Computed values

O3 Se1 (P-42_1c), at 6 GPa | SevenNet-l3i5+D3(BJ) (machine-learned potential) | mean atomic volume 11.9 Å^3/atom; vs experimental value: O3 Se1 (P-421c) at ambient pressure: volume = 15.32 Å³/atom (diffraction)
C4H5NO4Se (P-1), [010] axis strained uniaxially by +0.8% | HSE06+D3(BJ) | mean atomic volume 10.7 Å^3/atom
ZrNbMn4 (F-43m), spins up-up-down-down | r2SCAN (remark: doubtful) | mean atomic volume 15.2 Å^3/atom
Ga1 Mn1 Nb1 (I4mm) | MACE-MPA-0 (machine-learned potential) | mean atomic volume 14.6 Å^3/atom
Hg3 S1 Se2 (P3m1) | PBEsol | mean atomic volume 27.8 Å^3/atom
As3 H4 Mn1 N1 S6 (R3) | r2SCAN+rVV10 | mean atomic volume 17.6 Å^3/atom; vs experimental value: volume = 17.63 Å³/atom (93 K, diffraction)
Au1 Ga1 Hg2 Te4 (I-4) | HSE06 | mean atomic volume 32.7 Å^3/atom
Mg4Zn3O7 (R3m) | PBEsol | mean atomic volume 9.5 Å^3/atom
P6 V5 (Cmmm) | r2SCAN | mean atomic volume 13.2 Å^3/atom
In2 Ni3 Te2 (C2/m), biaxially strained by +1% in the (100) plane | vdW-DF-C09 | mean atomic volume 19.4 Å^3/atom
Al2 As3 In4 P3 (P3m1) | HSE06 | mean atomic volume 25.2 Å^3/atom
Na2AuGaF6 (C2/m) | PET-OMAD-S (machine-learned potential) | mean atomic volume 14.5 Å^3/atom
Ag6CdGa (P4/mmm) | HISS | mean atomic volume 17.8 Å^3/atom
Cu1 In5 (P4/mmm) | r2SCAN | mean atomic volume 23.2 Å^3/atom
Mn1 Mo1 V1 W1 (P4/nmm) | r2SCAN | mean atomic volume 13.8 Å^3/atom
Cu1 I1 O2 Sr2 (R-3m), biaxially strained by -2.4% in the (0001) plane | WC | mean atomic volume 22.7 Å^3/atom
Ag1 Ba1 Bi1 (P6_3/mmc) | r2SCAN | mean atomic volume 33.6 Å^3/atom; vs experimental value: volume = 32.17 Å³/atom (293 K, diffraction)
N5 Nb3 Ta1 V1 (Cm), biaxially strained by +1% in the (001) plane | r2SCAN | mean atomic volume 10.6 Å^3/atom
Al1 Nb1 O6 Pb2 (Fm-3m), [110] axis strained uniaxially by -1.2% | HSE06 | mean atomic volume 11.9 Å^3/atom
Ba1 Fe4 O7 (P6_3/m) | MACE-MPA-0 (machine-learned potential) (remark: not the ground state) | mean atomic volume 14.1 Å^3/atom; vs experimental value: volume = 13.27 Å³/atom (diffraction)
Al1 Mg6 Zn1 (Amm2) | MACE-MPA-0 (machine-learned potential) | mean atomic volume 20.7 Å^3/atom
Ca1 Cr1 Rh2 (P4/mmm), at 12 GPa | LDA (remark: doubtful) | mean atomic volume 14.0 Å^3/atom
Al5 Fe6 Ga1 (Cmmm), ferromagnetic order | PBEsol | mean atomic volume 11.5 Å^3/atom
Nb1 Ni1 Si3 Ti1 (Amm2) | r2SCAN | mean atomic volume 14.0 Å^3/atom
rutile VO2 (P4_2/mnm), moments aligned in the same direction | BEEF-vdW | mean atomic volume 10.1 Å^3/atom; vs experimental value: VO2 (P42/mnm): volume = 9.77 Å³/atom (diffraction)
Ir1 Mo2 O6 (P-3m1), at 2.5 GPa | PBEsol (remark: not the ground state) | mean atomic volume 9.7 Å^3/atom
Be1 Ge1 Li1 Na1 Se4 (I-4), [001] axis strained uniaxially by -0.5% | PET-MAD-S 1.6 (machine-learned potential) | mean atomic volume 23.1 Å^3/atom
O10 Sr4 Ti3 (I4/mmm), at 3 GPa | r2SCAN | mean atomic volume 12.5 Å^3/atom
Fe1 Ni12 Pt3 (P4/mmm) | EAM (force field) | mean atomic volume 11.3 Å^3/atom
Al2 Ga1 Ir2 Pd1 Ta3 (Amm2) | LDA | mean atomic volume 15.2 Å^3/atom
Se (P2_1) | PET-OMAD-S+D3(BJ) (machine-learned potential) (remark: doubtful) | mean atomic volume 23.5 Å^3/atom; vs experimental value: Se (P21/c): volume = 30.13 Å³/atom (diffraction)
In2GeS4 (I-4m2), at 8 GPa | PBEsol | mean atomic volume 19.0 Å^3/atom